[DD-RSH-CAM] Na2YScSe4 [P2/m, No. 10], neutral scandium vacancy defect, 32-atom host supercell: theoretical gap between the highest occupied and lowest unoccupied levels = 0.000 eV, maximum site-projected spin moment = 0.361 μB
[DFT (PBEsol)] α-copper gallium oxide, antimony atom occupying a gallium lattice site, with 14.3% antimony: theoretical largest eigenvalue gap in the neighborhood of the Fermi level = 1.341 eV, theoretical gap between the highest occupied and lowest unoccupied levels = 1.341 eV; vs experiment: undoped CuGaO2 (R-3m): band gap = 2.55 eV (powder, optical absorption)
[DFT (r2SCAN)] NbW2Mo4 [Fmmm, No. 69], (110) surface plane, 6.4 Å slab: γ_surf = 3.41 J/m2
[DFT (PBEsol)] V3Mn2Co [P4/mmm, No. 123]: bulk elastic modulus = 251 GPa
[DFT (PBEsol)] ordered Zr0.5Hf0.5Pd [Cmmm, No. 65]: bulk elastic modulus = 149 GPa
[DFT (r2SCAN)] TiSnTaS6 [Cm], neutral Sn interstitial, 27-atom cell: D(E) averaged from about 0.4 eV below to about 0.4 eV above EF = 0.404 states/eV per atom
[HSE06+D3(BJ)] La2PbI2 [P-3m1, No. 164], 2D sheet, 3L: ionization potential = 4.59 eV
[HSE03] CuAlSTe [Cc, No. 9], (010) surface plane, 15.9 Å slab: CBM depth below vacuum = 3.81 eV
[DFT (PBEsol)] Sc6Sn2Ge [P31m, No. 157], neutral scandium vacancy defect (11-fold site), 27-atom host supercell: D(E) averaged from about 0.4 eV below to about 0.4 eV above EF = 1.313 states/eV per atom
[MACE-MPA-0 (machine-learned potential)] ordered Ca2Pt4Al2.5Ga0.5Si [Cmm2, No. 35], two solute atoms far from each other: pair interaction energy E_int (negative values indicate attraction) = -0.002 eV
[DFT (PBEsol)] SrNi4P2 [P42/mnm, No. 136]: D(E) averaged from about 0.4 eV below to about 0.4 eV above EF = 0.736 states/eV per atom, G_Hill = 75.46 GPa, polycrystalline Young's modulus (Hill) = 194.9 GPa, stiffness matrix element C11 = 220.5 GPa, stiffness matrix element C12 = 101.4 GPa, stiffness matrix element C13 = 133.0 GPa
[DFT (r2SCAN)] Ba4Au3 [R-3m, No. 166]: V/N = 36.3 A^3/atom